{"compound": "TiPbCa2O6", "space_group": "I4/m", "method": "DFT-r2SCAN", "computed minimum direct band gap [eV]": 2.105}
{"compound": "PbSn4Ge3", "space_group": "P3m1", "method": "DFT-PBE", "average volume per atom [Å³/atom]": 32}
{"compound": "BeLiP", "space_group": "P4/nmm", "system": "constrained to the LiBeAs lattice", "method": "PBE+D3(BJ)", "G_VRH [GPa]": 36.54, "isotropic Young's modulus in the Voigt–Reuss–Hill (VRH) scheme [GPa]": 86.86, "elastic modulus C11 [GPa]": 141.2, "elastic modulus C12 [GPa]": -2.69, "elastic modulus C13 [GPa]": 13.19}
{"compound": "ZnS", "space_group": "P63mc", "system": "+2% biaxial strain in the (0001) plane", "method": "Stillinger-Weber (force field)", "strain energy [meV atom⁻¹]": 4.552, "half-trace of the in-plane stress tensor (compression negative) [GPa]": 1.888}
{"compound": "Ge3Si3N8", "space_group": "P-6", "system": "+0.75% (0001) biaxial strain", "method": "DFT-PBE", "perpendicular strain ε⊥ along the (0001) normal [%]": -0.292}
{"compound": "FeCdOS", "space_group": "R3m", "system": "[0001] axis strained uniaxially by -1.5%", "method": "DFT-PBEsol", "magnetic moment [μ_B/atom]": 0.9}
{"compound": "hcp Ni", "space_group": "P63/mmc", "method": "rSCAN", "average volume per atom [Å³/atom]": 10, "experiment": "Ni (Fm-3m): volume 10.94 Å³/atom (diffraction)"}
{"compound": "niobium carbide (NbC)", "space_group": "Fm-3m", "system": "constrained to the VC lattice", "method": "DFT-PBEsol", "elastic modulus C44 [GPa]": 234.4, "ν_VRH": 0.289, "longitudinal wave velocity of the polycrystalline aggregate [km s⁻¹]": 11.21, "polycrystalline transverse sound velocity [km s⁻¹]": 6.102, "θD from elastic constants [K]": 983.9, "experiment": "unstrained NbC (NaCl type, Fm-3m): Debye temperature 740 K (from elastic constants); unstrained NbC (fcc, Fm-3m): Poisson's ratio 0.21"}
{"compound": "ZrMoN2", "space_group": "P-3m1", "method": "DFT-PBE", "formation enthalpy [eV per atom]": -0.8}
{"compound": "ZrN", "space_group": "P63/mmc", "method": "DFT-PBE", "a [Å]": 3.196, "cell length c [Å]": 5.500, "crystallographic density Dx [g/cm³]": 7.181, "average nearest-neighbour interatomic distance [Å]": 2.301, "smallest separation between any zirconium atom and another atom [Å]": 2.301, "experiment": "ZrN (fcc, Fm-3m): density 7.35 g/cm³"}
{"compound": "NiSi", "space_group": "Pmmn", "system": "+2.4% biaxial strain in the (100) plane", "method": "DFT-PBEsol", "average volume per atom [Å³/atom]": 11, "experiment": "unstrained NiSi (Pnma): volume 12.15 Å³/atom (diffraction)"}
{"compound": "KLaZr2O6", "space_group": "Amm2", "method": "DFT-PBEsol", "harmonic average of the effective mass of holes over crystal directions [m0]": 1.375}
{"compound": "Al5As4Sb", "space_group": "R3m", "method": "DFT-PBEsol", "average volume per atom [Å³/atom]": 24}
{"compound": "SnCd2SiO6", "space_group": "Fm-3m", "method": "MACE-MPA-0 (machine-learned potential)", "minimum optical phonon frequency ω_min at the Γ point (imaginary modes negative) [1/cm]": -275.4}
{"compound": "ZnSnO2", "space_group": "Cmc21", "method": "rev-vdW-DF2", "average volume per atom [Å³/atom]": 14}
{"compound": "SnBa2", "space_group": "Pnma", "system": "+4.5% strain along [001], no Poisson relaxation", "method": "DFT-PBE", "strain energy [meV atom⁻¹]": 9.787, "stress along the uniaxial loading direction (positive for tension) [GPa]": 1.544}
{"compound": "GeSi7C8", "space_group": "P3m1", "system": "[0001] axis strained uniaxially by -1.5%", "method": "GFN1-xTB (tight binding)", "computed minimum direct band gap [eV]": 3.101}
{"compound": "K2NaMn2F7", "space_group": "I4/mmm", "method": "PBE+U", "average volume per atom [Å³/atom]": 16}
{"compound": "Ti4CN3", "space_group": "C2/m", "system": "+1% (010) biaxial strain", "method": "MACE-MPA-0 (machine-learned potential)", "strain energy [meV atom⁻¹]": 3.355, "half-trace of the in-plane stress tensor (compression negative) [GPa]": 5.476}
{"compound": "B2 GdAg", "space_group": "Pm-3m", "method": "SevenNet-0 (machine-learned potential)", "formation enthalpy [eV per atom]": -0.3}
{"compound": "PtCr2BC", "space_group": "Cmcm", "method": "DFT-PBE", "formation enthalpy [eV per atom]": 0.0}
{"compound": "CSi2", "space_group": "P3m1", "method": "DFT-r2SCAN", "average volume per atom [Å³/atom]": 13}
{"compound": "EuClI", "space_group": "Pnma", "method": "PBE+U", "formation enthalpy [eV per atom]": -2.4}
{"compound": "GaAlS3", "space_group": "R-3c", "method": "PBEsol+D3(BJ)", "computed Eg [eV]": 1.2}
{"compound": "AlInTi4N2", "space_group": "P-6m2", "system": "-2.4% (11-20) biaxial strain", "method": "DFT-PBEsol", "average volume per atom [Å³/atom]": 13}
{"compound": "K2AgGaCl6", "space_group": "Fm-3m", "method": "DFT-PBEsol", "a [Å]": 9.980, "crystallographic density Dx [g/cm³]": 3.131, "average nearest-neighbour interatomic distance [Å]": 2.631, "shortest Cl–X distance (X in the first shell) [Å]": 2.376, "longest center-to-vertex distance in the Cl coordination polyhedron [Å]": 2.614}
{"compound": "Zn3CaO4", "space_group": "I-42m", "system": "[100] axis strained uniaxially by -0.5%", "method": "DFT (LDA)", "average volume per atom [Å³/atom]": 13}
{"compound": "Al4Ni", "space_group": "C2/m", "system": "external pressure of 10 GPa", "method": "EAM (force field)", "average volume per atom [Å³/atom]": 13}
{"compound": "rutile hafnium oxide", "method": "DFT (LDA)", "crystallographic density Dx [g/cm³]": 9.633, "average nearest-neighbour interatomic distance [Å]": 2.060, "a [Å]": 4.777, "cell length c [Å]": 3.180, "mean bond length between the Hf site and its 6 nearest neighbours [Å]": 2.063, "experiment": "HfO2 (phase not stated): density 10.2 g/cm³"}
{"compound": "GeSi5", "space_group": "I-4m2", "system": "-2.25% (001) biaxial strain", "method": "DFT-r2SCAN", "average volume per atom [Å³/atom]": 20}
{"compound": "HfTa2Nb2C5", "space_group": "P-1", "system": "P-1 order", "method": "r2SCAN+SOC", "remark": "doubtful: it includes the strain energy of another functional's geometry", "energy relative to the ordered Cm structure [meV atom⁻¹]": -1.451}
{"compound": "beta-TaNO", "space_group": "P21/c", "method": "SevenNet-0 (machine-learned potential)", "formation enthalpy [eV per atom]": -2.0}